DFT results

K2MnTe2 (Ibam); r²SCAN+rVV10; volume: 35.5 Å³/atom [experiment: volume 36.25 Å³/atom (diffraction)]
Zr2CoCa2O7 (#15); r²SCAN+U; formation energy per atom: -3.16 eV per atom
MoO3 (Pm-3m), no spin; r²SCAN+rVV10; formation energy per atom: -1.97 eV per atom [experiment: MoO3 (Pnma): formation enthalpy -745.3 kJ/mol (298 K, Kubaschewski thermochemical tables)]
Cr3K4Br7F6 (#174); r²SCAN+U; formation energy per atom: -2.17 eV per atom
PbCO3 (Pmmn); r²SCAN+rVV10; volume: 12.1 Å³/atom [experiment: PbCO3 (Pnma): volume 13.50 Å³/atom (diffraction)]
Re7B3 (P63mc); DFT (r2SCAN); mass per unit volume: 18.63 g cm⁻³; E_compound − E_competing phases: 12 meV per atom; cohesive energy Ec: 7.38 eV per atom; N(EF): 0.47 per eV per atom [experiment: density 18.63 g/cm³ (hexagonal, theoretical density from lattice)]
RbMnSb2 (I4/mmm); DFT (r2SCAN); formation energy per atom: -0.37 eV per atom
RhLa (#63); DFT (r2SCAN); volume: 23.6 Å³/atom
Mn2Co3NiGe2 (I-42d); DFT (r2SCAN); mass per unit volume: 8.66 g cm⁻³; cohesive energy Ec: 4.43 eV per atom; N(EF): 0.203 per eV per atom
SrIrBe (Imma); DFT (r2SCAN); mass per unit volume: 9.03 g cm⁻³; cohesive energy Ec: 4.29 eV per atom; N(EF): 0.55 per eV per atom
calcium nitride chloride (Ca2NCl) (#166); evGW0; theoretical band gap: 4.35 eV
Al2BeS4 (#121); derived from the RPA on formation and cohesion (on PBEsol's orbitals); formation energy per sulfur atom in the random phase approximation: -2.30 eV